Calculated properties

ZnAlSbTe [Pmm2, no. 25]; r2SCAN+rVV10; net spin moment 0.00 μB per atom
β-GaN; r²SCAN; V/N 11.4 Å^3/atom [lab value: GaN (P63mc): volume 11.52 Å³/atom (diffraction)]
LiCu2As2(111) surface [C2/m, no. 12]; r²SCAN; work function 4.88 eV
BiGeTe3(0001) surface [P-31m, no. 162]; r2SCAN+rVV10; EA (semi-local DFT) 4.50 eV; IE (semilocal DFT) 5.01 eV
Hf4N [Cmce, no. 64]; r²SCAN; mass density 13.05 g/cm³; E_compound − E_competing phases 4 meV per atom; E_coh per atom 6.89 eV per atom; D(E_F) 0.44 per eV per atom
CsMo6Te7 [R-3, no. 148]; r²SCAN; shear modulus of elasticity 10 GPa; Young's modulus of elasticity 27 GPa
Bi4As2Se3 [P-3m1]; G0W0@r2SCAN; theoretical G0W0 band gap 0.59 eV
Rh2Al [Pnma, no. 62]; r²SCAN; net spin moment 0.00 μB per atom